Computed values

| Formula | Space group | System | measured | Functional | Volume [Å³ per atom] |
|---|---|---|---|---|---|
| AlLuY2O6 | #148 | - | - | GGA-PBEsol | 12 |
| Sr6Te2S3Se | #5 | - | - | GGA-PBEsol | 30 |
| zirconium triselenide | #11 | -3% biaxial strain in the (001) plane | unstrained ZrSe3 (P21/m): volume 23.74 Å³/atom (diffraction) | GFN1-xTB (tight binding) | 21 |
| AgZnPd4Ca4 | #12 | - | - | r²SCAN | 21 |
| BiCd2Ag3O6 | #12 | - | - | MACE-MPA-0 (machine-learned potential) | 17 |
| CdPb2S2Se | #8 | +3% biaxial strain in the (001) plane | - | GGA-PBEsol | 26 |
| Y2CaO4 | #227 | - | - | SevenNet-l3i5+D3(BJ) (machine-learned potential) | 16 |
| InAgAu2 | #139 | - | - | PET-OMat-S (machine-learned potential) | 19 |
| SrNiCu2 | R3m | - | - | r²SCAN | 19 |
| NiAl3 | C2/m | +2% uniaxial strain along [100] | - | LDA | 13 |
| Co7Ag | #123 | - | - | GGA-PBEsol | 11 |
| Sc4Ba3O9 | #166 | - | - | LDA | 14 |
| Bi2STeCl2 | P3m1 | +2% uniaxial strain along [0001] | - | PET-MAD-S 1.6+D3(BJ) (machine-learned potential) | 31 |
| CoRhFeSi | #216 | -2% uniaxial strain along [001] | - | r²SCAN | 12 |
| AuSr2As | #225 | - | - | r²SCAN | 28 |
| α-copper gallium oxide | - | - | volume 11.32 Å³/atom (diffraction) | GGA-PBEsol | 11 |